r2SCAN+D4 gives SbTe (space group P-3m1) a magnetic moment of 0.00 μB/atom.
HSE06 predicts that BaWSiN$_{4}$ (space group I$\bar{4}$) has a magnetic moment of 0.00 μB/atom.
r2SCAN+rVV10 predicts that RbKO (space group R-3m) has a magnetic moment of 0.00 μB/atom.
PBE gives Ce$_{3}$Si$_{5}$P (space group P$\bar{6}$2m) a magnetic moment of 0.00 μB/atom.
r2SCAN+U gives Ca3Fe4O9 (space group C2/m) a magnetic moment of 0.00 μB/atom.
r2SCAN gives Li$_{3}$Mn$_{2}$Fe$_{3}$O$_{8}$ (space group P$\bar{4}$2m) a magnetic moment of 0.22 μB/atom.
HSEsol predicts that Na4InBr5 (space group I4/m) has a magnetic moment of 0.00 μB/atom.
r2SCAN gives BaFeO3 (space group R3m) a magnetic moment of 0.00 μB/atom. Measurements on BaFeO3 (cubic perovskite, Pm-3m) find a saturation moment per atom of 0.7 μB (powder, in a saturating field, magnetisation).
PBE gives Mn$_{2}$Au (space group P6$_{2}$22) a magnetic moment of 0.00 μB/atom.
r2SCAN predicts that KLiBeF$_{4}$ (space group P31c) has a magnetic moment of 0.00 μB/atom.
r2SCAN+rVV10 gives NaCrTi$_{2}$O$_{6}$ (space group C2/m) (remark: the magnetic order is undecided) a magnetic moment of 0.30 μB/atom.
r2SCAN gives BaMo$_{3}$O$_{3}$N$_{2}$ (space group Pmna) a magnetic moment of 0.00 μB/atom.